DFT results

Compound; Space group; System; Theory; Remark; Result; expt.
cinnabar-phase CdTe; -; biaxially strained by -1.5% in the (10-10) plane; DFT-PBE; -; "length of lattice vector c 10.28 Å; crystal density 6.336 g cm⁻³; average nearest-neighbor distance 2.862 Å; shortest Te–neighbor distance in the first coordination shell 2.857 Å; maximum distance from Te to its first-shell neighbors 2.880 Å; strain perpendicular to the (10-10) plane 1.514 %"; unstrained CdTe (cubic, F-43m): density 5.86 g/cm³
TaPO; P21/c; -; DFT-r2SCAN; -; atomic volume 14.4 A^3/atom; -
high-temperature hexagonal CsCuCl3; -; under 2 GPa pressure; DFT-PBEsol; -; "electronic DOS in a window of about ±0.2 eV centered on the Fermi energy 1.141 states/eV per atom; maximum atom-resolved spin moment 0.001 μ_B"; CsCuCl3 (phase not stated) at ambient pressure: ordered moment 0.58 μB (for Cu, 4.2 K, neutron diffraction)
L12 Pt3Zn; Pm-3m; -; TPSS; doubtful; avg. Fermi velocity vF 4.041 10⁵ m/s; -
TiWGe; P-62m; biaxially strained by -0.5% in the (11-20) plane; DFT-r2SCAN; -; "unit cell dimension a 7.011 Å; length of lattice vector c 3.290 Å; crystal density 10.77 g cm⁻³; average nearest-neighbor distance 2.589 Å; shortest W–neighbor distance in the first coordination shell 2.491 Å; maximum distance from W to its first-shell neighbors 2.614 Å"; -
W3Pd2Si4; C2/m; -; DFT-PBEsol; -; atomic volume 14.1 A^3/atom; -
CoPt2Ni; Cmmm; -; PET-OMat-S (machine-learned potential); -; atomic volume 13.4 A^3/atom; -
Ti4WC5; R-3m; [0001] axis strained uniaxially by -1%; DFT-PBEsol; -; average strain perpendicular to the loading direction 0.235 %; -
Ti4Al2CO; P-3m1; -; DFT-PBE; doubtful: it includes the strain energy of another functional's geometry; formation energy -1.12 eV per atom; -
V4MoCAs4; P3m1; -; DFT-PBEsol; -; formation energy -0.36 eV per atom; -
ZrTiSiGe; Pm; under 12 GPa pressure; r2SCAN+rVV10; -; electronic DOS in a window of about ±0.2 eV centered on the Fermi energy 0.225 states/eV per atom; -
Sc4InN5; C2/m; -; DFT-PBE; -; formation energy -1.44 eV per atom; -
InGaAl2O6; Cm; biaxially strained by -0.5% in the (001) plane; PET-MAD-S 1.6 (machine-learned potential); -; "E(ε) − E(0) 0.259 meV per atom; average in-plane stress (tensile positive) -0.818 GPa"; -
CsGeCl3; R3m; -; DFT-PBEsol; -; atomic volume 28.9 A^3/atom; -
TiAsCl; P3m1; biaxially strained by -0.5% in the (0001) plane; PBE+D3(BJ); -; "E(ε) − E(0) 0.541 meV per atom; average in-plane stress (tensile positive) -0.635 GPa"; -
InGa3TeSe3; P3m1; +1.5% biaxial strain in the (0001) plane; PBE+D3(BJ); -; strain perpendicular to the (0001) plane -0.903 %; -
SnZnS2; Cm; -; DFT (LDA); -; hole conductivity effective mass (directional harmonic mean) 0.321 m₀; -
LaIn3; Pm-3m; -; DFT-PBEsol; -; "crystal density 7.755 g cm⁻³; average nearest-neighbor distance 3.320 Å; unit cell dimension a 4.695 Å; ⟨dNN⟩ (In site, 12-fold coordination) 3.320 Å"; a = 4.739 Å
TiSi2O6; C222; biaxially strained by +1.5% in the (001) plane; RPBE; doubtful; electron effective mass m* 3.45 m₀; -
MoSSe; P63mc; -; PBE+D3(BJ); -; formation energy -0.85 eV per atom; -
AuIn; Fm-3m; -; DFT-PBEsol; doubtful; avg. Fermi velocity vF 13.04 10⁵ m/s; -
W2TeO9; P4/mmm; biaxially strained by -2% in the (001) plane; PET-OMAD-S (machine-learned potential); -; "E(ε) − E(0) 21.48 meV per atom; average in-plane stress (tensile positive) -12.94 GPa"; -
BaSb2O6; P-31m; +1.6% biaxial strain in the (0001) plane, other dimensions held; SevenNet-0 (machine-learned potential); -; "E(ε) − E(0) 6.824 meV per atom; average in-plane stress (tensile positive) 4.047 GPa"; -
Pt3SSe5; R3; -1.5% biaxial strain in the (0001) plane; PBE+D3(BJ); -; atomic volume 19.3 A^3/atom; -